Calculations on Bi4Y2O9 (C2/m) with HSE12s yield a computed smallest valence-to-conduction band gap at the same k-point of 2.005 eV.

Calculations on V6NO (R-3) with DFT-PBEsol yield a volume of 11.1 Å³ per atom.

With r2SCAN+D3(BJ), we obtain for C18H12N2Se2 (C2) a calculated density of 1.848 g/cm³, an average nearest-neighbour interatomic distance of 1.193 Å, a unit-cell parameter a of 17.76 Å, a b of 6.012 Å, a cell parameter along the c axis of 7.687 Å and a β (conventional cell) of 114.9 deg.

Calculations on Mo3Mg2O8 (C2/m) with DFT (r2SCAN) yield a bulk modulus K of 170 GPa.

Calculations on ZrTi2Pt2NiGe3 (P1) (P1 order with 50% unlike pairs) with DFT (r2SCAN) yield a volume of 17.3 Å³ per atom.

With revTPSS, we obtain for CoIr (Pm-3m) (at the lattice parameters of IrAl) a magnetic moment of 1.53 μB/atom.

Calculations on CdScPS (R3m) with DFT-PBEsol (remark: without LO-TO splitting) yield a highest optical phonon frequency at Γ of 338 cm^-1.

With DFT-PBEsol, we obtain for Mo2Nb2CN3 (P3m1) (+1.2% strain applied along the [0001] axis) a volume of 10.5 Å³ per atom.

Calculations on MnSrCl4 (P2/m) (at the lattice parameters of CaMnCl4) with hybrid DFT (HSE06) yield a max. atomic spin moment ms of 4.571 μB.

With DFT-PBEsol, we obtain for Fe2Ni3Co5 (Amm2) a magnetic moment of 1.47 μB/atom.

With revTPSS, we obtain for VCrB2 (Amm2) (+1.5% biaxial strain in the (001) plane) a DOS within ~0.2 eV of EF of 0.571 states/eV per atom and an avg. Fermi velocity vF of 3.426 10⁵ m/s.

With HSE06+D3, we obtain for Al3In3Se2Te4 (Cm) (-1% (001) biaxial strain) a computed energy gap of 1.86 eV.

With SevenNet-0 (machine-learned potential), we obtain for Al5Mn2Mg (I4/mmm) a θD^el of 351.2 K.

With rev-vdW-DF2, we obtain for TaSn2VTe7Se (Pm) a computed energy gap of 0.00 eV.

With DFT-PBEsol, we obtain for FePt2Pd6 (C2/m) (+4.5% shear strain between [001] and [010]) a magnetic moment of 0.54 μB/atom.

Calculations on TiZr4Se5 (C2/m) with SevenNet-0 (machine-learned potential) yield a bulk modulus K of 79 GPa.

Calculations on In2AlBN4 (Pm) with DFT (LDA) (remark: doubtful: it includes the strain energy of another functional's geometry) yield a heat of formation of -0.78 eV per atom.

Calculations on Al5Rh2Ti (Cm) (+1.6% strain applied along the [001] axis) with DFT-PBEsol yield a computed energy gap of 0.00 eV.

Calculations on SnPb5Se6 (P-3m1) with hybrid DFT (HSE06) yield a volume of 29.0 Å³ per atom.

Calculations on Al2Ga2PSb3 (C2) with DFT-PBEsol (remark: without LO-TO splitting) yield a highest optical phonon frequency at Γ of 395 cm^-1.

With DFT-PBEsol, we obtain for PtCoFe (P63/mmc) (remark: without LO-TO splitting) a highest optical phonon frequency at Γ of 295 cm^-1.

With MS-B86bl, we obtain for zirconium nitride iodide (ZrNI) (P4/nmm) (remark: doubtful: it includes the strain energy of another functional's geometry) a heat of formation of -1.30 eV per atom.

With hybrid DFT (HSE06), we obtain for LiIBr2 (R-3m) a volume of 31.9 Å³ per atom.

With DFT (r2SCAN), we obtain for NiLuC2 (P4/nmm) a C33 of 401.4 GPa, a C44 of 79.26 GPa, a Poisson's ratio νH in the Hill approximation of 0.273, an aggregate compressional wave velocity VP of 5.777 km s⁻¹, a transverse sound velocity vt of the polycrystalline aggregate of 3.230 km s⁻¹ and a θD^el of 483.4 K. In experiments on NiLuC2 (monoclinic CDW superstructure, Cm), the Debye temperature is 500 K (single crystal, calorimetric, low temperature specific heat).

Calculations on C3H12InN (R3m) with HSE06+D3(BJ) yield a CBM effective mass of 1.36 m_e.

Calculations on AlPdMg2 (P4/mmm) (-2.4% strain applied along the [100] axis) with mBEEF yield a volume of 16.6 Å³ per atom.

With r2SCAN+rVV10, we obtain for PtSnTiS6 (P3m1) (+1.6% (0001) biaxial strain) a volume of 20.9 Å³ per atom.

Calculations on ZnPd3Sr2Ge4 (P-4m2) with SevenNet-l3i5 (machine-learned potential) yield a heat of formation of -0.63 eV per atom.

Calculations on RhFeBaO6 (P312) (at a pressure of 4.5 GPa) with DFT-PBEsol (remark: doubtful) yield a magnetic moment of 0.12 μB/atom.

With r2SCAN+rVV10, we obtain for Pt2Zr2Se5Te3 (Pm) (-1.6% strain applied along the [100] axis) a volume of 25.0 Å³ per atom.

Calculations on L12 AuTi3 with vdW-DF-cx yield a volume of 16.3 Å³ per atom. Experiment gives it a volume of 17.83 Å³/atom (diffraction).

With hybrid DFT (HSE06), we obtain for Pb2Sn2HgS5 (Cm) a unit-cell parameter a of 7.358 Å, a b of 4.206 Å, a cell parameter along the c axis of 16.80 Å, a calculated density of 6.472 g/cm³, an average nearest-neighbour interatomic distance of 2.646 Å and a β (conventional cell) of 91.68 deg.